DFT results

formula & symmetry & system & observed & method & remark & result \\
\hline
Br4 Cs2 Pb1 & C2/m, #12 & (010)-plane biaxial strain: +2%, cell clamped out of plane & - & PBEsol & - & lowest zone-center optical phonon frequency (negative if imaginary) 35.10 cm^-1; orientationally averaged electronic relative permittivity ε$_{r}$,∞ 3.634; long-wavelength index of refraction (isotropic average) 1.906 \\
YAl2 & P6/mmm & -2% biaxial strain in the (0001) plane & - & MACE-MPA-0 (machine-learned potential) & - & energy relative to the unstrained structure 8.963 meV atom⁻¹; mean in-plane normal stress in the tension-positive convention -3.512 GPa \\
Cr2Co & Fd-3m & -1.5% biaxial strain in the (111) plane, other dimensions held & - & PET-MAD-S 1.6 (machine-learned potential) & - & lowest zone-center optical phonon frequency (negative if imaginary) 144.9 cm^-1 \\
CdGe2Sn3Se6 & C2/m & - & - & PET-OMAD-S (machine-learned potential) & - & volume 24.0 Å³/atom \\
Ba1 Bi1 Ca1 O6 P1 & R3, #146 & - & - & r2SCAN & - & crystallographic density D$_{x}$ 6.569 g/cc; nearest-neighbor distance averaged over all atoms 1.956 angstrom; a-axis length 5.754 angstrom; unit-cell edge length c 13.58 angstrom; average distance from the P site to its 6 nearest neighbors 1.747 angstrom \\
Ga3Sn & Pm-3m & - & - & LDA & - & volume 19.6 Å³/atom \\
Na8 S3 Se1 & Pm$\bar{3}$m, #221 & - & - & optB88-vdW & - & electron effective mass 0.28 mₑ \\
Cu3InAl2 & P4/mmm & - & - & PET-OMat-S (machine-learned potential) & - & lowest zone-center optical phonon frequency (negative if imaginary) 63.53 cm^-1 \\
Al1 Ga3 N2 P2 & P3m1, #156 & in the AlGa$_{3}$N$_{2}$As$_{2}$ lattice & - & HSE06 & doubtful: differences from other cells or methods may come from unequal k-meshes, smearings or other settings & lowest zone-center optical phonon frequency (negative if imaginary) 80.61 cm^-1 \\
Au1 V4 & I4/m, #87 & in the Ta$_{4}$Au lattice & - & optB86b-vdW & - & calculated E$_{g}$ 0.00 eV \\
In2 Mg1 O6 Ti1 & R3, #146 & - & - & MACE-MPA-0 (machine-learned potential) & without LO-TO splitting & highest optical phonon frequency at Γ 645 cm^-1 \\
Pb2 S1 Sn1 Te2 & P3m1, #156 & biaxially strained by -0.8% in the (0001) plane & - & r2SCAN & - & a-axis length 4.412 angstrom; unit-cell edge length c 11.09 angstrom; crystallographic density D$_{x}$ 7.287 g/cc; nearest-neighbor distance averaged over all atoms 3.048 angstrom; smallest first-neighbour distance of tellurium 3.087 angstrom; longest center-to-vertex distance in the Te coordination polyhedron 3.356 angstrom \\
Br6 Cu2 Mo1 & R$\bar{3}$, #148 & - & - & rVV10 & - & formation enthalpy -0.67 eV atom⁻¹ \\
MgYAgAu & I4/mmm & - & - & PBEsol & - & bulk modulus 80 GPa \\
Ag1 Ga2 Pd1 Ti2 & P$\bar{6}$m2, #187 & - & - & PBEsol+DMFT & - & calculated E$_{g}$ 0.00 eV \\
Ag1 Cl6 Cu1 & P312, #149 & - & - & r2SCAN & - & crystallographic density D$_{x}$ 3.739 g/cc; nearest-neighbor distance averaged over all atoms 2.353 angstrom; a-axis length 5.929 angstrom; unit-cell edge length c 5.604 angstrom; average distance from the Cl site to its 2 nearest neighbors 2.418 angstrom \\
Ge2 Hf1 O8 Sn1 & Pmmm, #47 & - & - & vdW-DF3-opt1 & - & electron effective mass 0.26 mₑ \\
Ag1 Au1 Pd2 & P2/m, #10 & - & - & BLYP & doubtful: it includes the strain energy of another functional's geometry & energy of mixing ΔE$_{mix}$ (reference states: PdAg and PdAu, both in space group R$\bar{3}$m) -16.72 meV atom⁻¹ \\
Br2 Ca1 Cd1 O2 Pb1 & Cm, #8 & - & - & r2SCAN & doubtful & hole effective mass (harmonic mean over directions) 1.675 mₑ \\
Ca1 Cu2 P1 Si1 & I4mm, #107 & - & - & BEEF-vdW & - & near-Fermi-level density of states (DOS, window half-width ≈ 0.2 eV) 0.207 states/eV per atom \\
Au1 Mg1 Pt1 Sc1 & F$\bar{4}$3m, #216 & - & - & M06-SX & - & near-Fermi-level density of states (DOS, window half-width ≈ 0.2 eV) 0.377 states/eV per atom; average v$_{F}$ 9.956 10⁵ m/s \\
Nb2 O6 Sr1 & C2/m, #12 & - & Nb2 O6 Sr1 (P21/c): band gap = 4.18 eV (powder, UV-vis diffuse reflectance absorption edge) & PBEsol & - & calculated E$_{g}$ 3.62 eV \\
In2 S1 Se1 Te1 & P2$_{1}$/m, #11 & - & - & vdW-DF2 & - & calculated E$_{g}$ 0.17 eV \\
O8 Pb2 Ti3 & C2/m, #12 & - & - & MN15-L & - & electron effective mass 1.50 mₑ \\
Sr4MgAg & P4/mmm & - & - & PBEsol & - & single-crystal elastic constant C33 29.20 GPa; single-crystal elastic constant C44 13.93 GPa; ħω_p (directional average) 3.487 eV; bare in-plane plasma frequency ω$_{p}$,ab 3.588 eV; c-axis Drude plasma frequency 3.276 eV; ⟨ρλ⟩ (orientational average) 18.95 10⁻¹⁶ Ω m² \\
Au1 Ga2 La3 & P4/mmm, #123 & - & - & r2SCAN & doubtful: two programs disagree under PBEsol & unit-cell edge length c 11.78 angstrom \\
ScNi4Ga & Cmmm & - & - & SevenNet-0 (machine-learned potential) & without LO-TO splitting & highest optical phonon frequency at Γ 366 cm^-1 \\
Ba3 Y1 & Pmm2, #25 & - & - & PBEsol & - & near-Fermi-level density of states (DOS, window half-width ≈ 0.2 eV) 1.650 states/eV per atom; ħω_p (directional average) 2.432 eV; ⟨ρλ⟩ (orientational average) 23.79 10⁻¹⁶ Ω m² \\
As2 Ga4 Ge1 Se1 & I$\bar{4}$2m, #121 & - & - & rVV10 & - & calculated E$_{g}$ 0.21 eV \\
Au1 Cu5 & P$\bar{6}$2m, #189 & - & - & PBEsol & - & phonon resistivity ρ$_{ph}$ perpendicular to c at T = 300 K 3.058 μΩ cm; e-ph resistivity at 300 K (I ∥ c) 2.939 μΩ cm; λ$_{ep}$ 0.177; mean free path of electrons at 300 K 26.93 nm \\
Nb5 Ta3 & P4/mmm, #123 & - & - & PBEsol & - & electrical resistivity at 300 K 17.6 μΩ cm \\
Mg2 Pb2 S5 Sn1 & R3m, #160 & - & - & optB86b-vdW & - & electron effective mass 0.31 mₑ \\